Calculated properties

Crystal; Space group; Method; Remark; Volume [Å³/atom]; observed
titanite (TiCaSiO₅); #15; MS2; -; 11.5; volume 12.44 Å³/atom (diffraction)
beta-brass (CuZn); Pm-3m; BLYP; -; 13.9; volume 12.77 Å³/atom (diffraction)
Mn3Al2Si3O12; Ia-3d; DFT (r2SCAN); -; 9.8; volume 9.78 Å³/atom (156 K, diffraction)
BiAgCs₂Br₆ double perovskite; -; DFT (PBE); -; 37.8; -
Li₆Rb₅B₁₁O₂₂; #5; MS2; -; 12.4; volume 12.34 Å³/atom (153 K, diffraction)
SnTi₂C MAX phase; -; BLYP; -; 15.7; -
InBr; #63; DFT (PBE); -; 34.1; volume 32.67 Å³/atom (diffraction)
Zr5Pb3; P63/mcm; PET-MAD (a learned potential that was trained on r2SCAN), at its own relaxed structure and not DFT's; -; 23.6; volume 23.04 Å³/atom (diffraction)
dioptase (CuSiO₃·H₂O); -; optB88-vdW; -; 10.1; volume 9.92 Å³/atom (diffraction)
Sn2Ta2O7; Fd-3m; DFT (PBEsol); -; 13.5; volume 13.04 Å³/atom (diffraction)
cubic perovskite CoKF₃; -; LAK; -; 13.5; volume 13.49 Å³/atom (diffraction)
SnGa₄S₇; #7; PBE+D3; D3 may have made this false; 23.0; volume 22.91 Å³/atom (293 K, diffraction)
pyrite-type PtSb2; Pa-3; BLYP; -; 25.1; volume 22.28 Å³/atom (diffraction)
ThSi2; P6/mmm; SCAN; -; 20.1; volume 19.35 Å³/atom (diffraction)
rock-salt AgBr; Fm-3m; HSEsol; -; 23.3; volume 24.04 Å³/atom (diffraction)
GaDy₄SbS₉; #41; r2SCAN+D3; -; 21.5; volume 21.73 Å³/atom (293 K, diffraction)